Compound; Space group; Case; Method; Remark; Result; measured
PbSrP; P-6m2; at 2 GPa; GGA-PBE; -; ΔV/V_0 -4.999 %; -
LuAu2In; Fm-3m; -; PET-OMAD-S (machine-learned potential); -; volume per atom 20 Å3/atom; volume = 19.84 Å³/atom (diffraction)
InCuP2Se6; P-31c; -0.75% biaxial strain in the (0001) plane; PBE+D3(BJ); -; "strain energy 1.009 meV atom⁻¹; average in-plane normal stress (+ tensile, − compressive) -0.916 GPa"; -
LiNbSe3; R-3c; at 4 GPa; vdW-DF-cx; -; average DOS within approximately ±0.2 eV of the Fermi level 0.151 states/eV per atom; -
GaSc5N6; P3m1; on the lattice of In5GaN6; GGA-PBEsol; -; "average distance from each atom to its closest neighbor 2.100 Å; mean distance between the scandium site and the 4 closest atoms 2.136 Å"; -
GeSiN2O; Cc; at 4 GPa; GGA-PBE; -; "longest Si–neighbour distance in the first coordination sphere 1.738 Å; ΔV/V_0 -4.362 %"; -
MoHfCN; I-4m2; -; SevenNet-0 (machine-learned potential); -; "single-crystal elastic constant C44 52.47 GPa; Poisson's ratio ν_H in the Hill approximation 0.345; v_L (polycrystal) 5.865 km/s; transverse elastic wave velocity in the polycrystal 2.855 km/s; θ_D from elastic constants 425.4 K"; -
Cd6S5Se; P3m1; -0.8% biaxial strain in the (10-10) plane; GGA-PBEsol; -; electron effective mass m* 0.11 m_0; -
ZrN; P63/mmc; -1% uniaxial strain along [1-100]; GGA-PBE; without LO-TO splitting; ω_max(Γ) 618 1/cm; -
Ni4Co2FeMn; Pmm2; +2.4% uniaxial strain along [001]; MACE-MPA-0 (machine-learned potential); -; volume per atom 11 Å3/atom; -
AuCuAl4; Cccm; -; EAM (force field); -; frequency of the lowest Γ-point optical mode (negative values denote imaginary frequencies) -35.07 1/cm; -
Au5Bi; R32; -0.8% uniaxial strain along [1-100]; DFT-LDA; -; theoretical E_gap 0.0 eV; -
HgLa4ZnSe8; I-4; +2% biaxial strain in the (001) plane, other dimensions held; GGA-PBE; -; "hole effective mass (harmonic mean over directions) 0.841 m_0; strain energy 7.094 meV atom⁻¹; average in-plane normal stress (+ tensile, − compressive) 1.784 GPa"; -
GaInSb2; P3m1; -; GGA-PBE; doubtful; "single-crystal elastic constant C44 18.63 GPa; Poisson's ratio ν_H in the Hill approximation 0.261; empirically estimated Vickers hardness 3.408 GPa; v_L (polycrystal) 3.612 km/s; transverse elastic wave velocity in the polycrystal 2.055 km/s; θ_D from elastic constants 211.5 K"; -
Nb2CaBaO6; P4/mmm; -; optB86b-vdW; doubtful; average DOS within approximately ±0.2 eV of the Fermi level 0.248 states/eV per atom; -
Zn3CdS2Te2; Cmm2; +2% biaxial strain in the (010) plane, other dimensions held; r²SCAN; -; theoretical E_gap 1.1 eV; -
Ge13C3; Cm; -; MACE-MPA-0 (machine-learned potential); -; frequency of the lowest Γ-point optical mode (negative values denote imaginary frequencies) 69.70 1/cm; -
Al2PSb; R3m; -1.6% biaxial strain in the (11-20) plane; HSE06@PBE; doubtful: the step to a band edge, which was taken from another method's bands, may not hold here; theoretical E_gap 0.8 eV; -
CdPtLi2; F-43m; -; GGA-PBE; -; ΔH_f -0.5 eV atom⁻¹; -
ZrHfSi2O8; Pm; on the lattice of HfZrTi2O8; HSE; -; theoretical E_gap 5.8 eV; -
Sn2O3; P21/c; on the lattice of Pb2O3; LAK; -; electron effective mass m* 0.98 m_0; -
Ni; -; -; MS2; -; volume per atom 10 Å3/atom; volume = 10.94 Å³/atom (293 K, diffraction)
SnSi7C8; P3m1; -; GFN1-xTB (tight binding); -; volume per atom 12 Å3/atom; -
Pb4SeTe3; R-3m; -; GFN1-xTB (tight binding); -; volume per atom 29 Å3/atom; -
NbTi2N3; C2/m; -1% biaxial strain in the (001) plane; GGA-PBEsol; -; volume per atom 10 Å3/atom; -
Si7C4Ge3; R3m; -; DFT-LDA; -; ΔH_f 0.2 eV atom⁻¹; -
zinc-blende CuCl; -; -; GFN1-xTB (tight binding); -; "Poisson's ratio ν_H in the Hill approximation 0.401; v_L (polycrystal) 4.412 km/s; transverse elastic wave velocity in the polycrystal 1.794 km/s; θ_D from elastic constants 219.5 K"; Poisson's ratio = 0.396 (zincblende, Hill average from single-crystal stiffnesses, ultrasonic pulse), longitudinal speed of sound = 3.512 km/s (zincblende, Hill average from single-crystal stiffnesses, ultrasonic pulse), transverse speed of sound = 1.456 km/s (zincblende, Hill average from single-crystal stiffnesses, ultrasonic pulse), Debye temperature = 240 K (sphalerite, 300 K)
ZrPb2GeO6; Amm2; -; r²SCAN+rVV10; -; "hole effective mass (harmonic mean over directions) 0.544 m_0; Hill shear modulus 48.82 GPa; polycrystalline Young's modulus (Hill) 127.7 GPa; Poisson's ratio ν_H in the Hill approximation 0.308; v_L (polycrystal) 4.610 km/s"; -
Zn2SSe; P3m1; -4.5% biaxial strain in the (0001) plane, other dimensions held; GGA-PBEsol; -; "average distance from each atom to its closest neighbor 2.291 Å; shortest bond length from S to its first coordination sphere 2.255 Å; longest S–neighbour distance in the first coordination sphere 2.278 Å"; -
1T-HfSe2; P-3m1; -; PBE+D3(BJ); -; volume per atom 24 Å3/atom; -
Si2CO6; C222; -; r²SCAN; -; ΔH_f -2.2 eV atom⁻¹; -
PbO; Cmc21; on the lattice of SnO; DFT-LDA; -; theoretical E_gap 1.4 eV; PbO (P4/nmm): band gap = 1.94 eV (an indirect gap, at 300 K, by optical absorption, on a single crystal)